Computed values

formula; space group; system; functional; result; experimental value
Ac3InS6; Cmc21; temperature: 300, mass of: Ac, mass: 88.9; Boltzmann equation in r2SCAN+rVV10, with Ac's mass set to 88.9; "wave-like tunneling fraction of the lattice thermal conductivity at 300 K from the Boltzmann transport equation in r2SCAN with the mass of one element altered 5.81 %; relative weight of four-phonon processes in the scattering of heat-conducting phonons at 300 K after changing the mass of one atomic species (r2SCAN Boltzmann transport) 4.8 %; phonon mean free path at 50% cumulative lattice thermal conductivity at 300 K (BTE, r2SCAN, one element's mass changed) 74.3 nm; r2SCAN phonon thermal conductivity in the a direction at 300 K from Boltzmann transport theory with one element's mass artificially altered 3.24 W m-1 K-1; κL along b at 300 K (r2SCAN, phonon BTE, modified mass for one element) 2.98 W m-1 K-1; phonon thermal conductivity in the c direction at 300 K from the BTE with r2SCAN force constants and one element assigned a different mass 3.97 W m-1 K-1"; -
full-Heusler GaCrCo2; -; -; r2SCAN; average volume per atom 11.4 A^3/atom; volume 12.23 Å³/atom (diffraction)
BaCuO2 (barium cuprate); Cmcm, #63; -; r2SCAN; magnetic moment per atom 0.00 μ_B/atom; -
zinc-blende CdTe; F-43m; -; r2SCAN+rVV10; "mass per unit volume 5.72 g/cm3; formation energy with respect to competing phases -292 meV atom⁻¹; cohesive energy 2.42 eV per atom"; density 5.8 g/cm³ (approximate, rounded value), cohesive energy 99 kcal/mol
Ta8W; I4/mmm; -; r2SCAN+rVV10, from the optical spectrum; plasma frequency of the conduction electrons 6.95 eV; -
cristobalite-type BAsO4; I-4; temperature: 300; Boltzmann equation in the hybrid HSE06; "HSE06-BTE ⟨κl⟩ at 300 K 40.28 W m-1 K-1; HSE06-BTE phonon thermal conductivity at 300 K, minimised over all directions 33.91 W m-1 K-1; ratio of κL along the most conductive direction to that along the least conductive at 300 K (Boltzmann transport, HSE06) 1.28; avg. phonon linewidth/frequency (300 K, BTE, HSE06) 0.78 %; κC/(κP + κC) at 300 K (phonon BTE, HSE06) 0.29 %"; -
Th5GeAs4; Immm, #71; (010)-oriented surface; r2SCAN; specific surface energy 0.89 J m-2; -
Mg2Ta2O7; C2/m; (021) surface; r2SCAN; specific surface energy 0.84 J m-2; -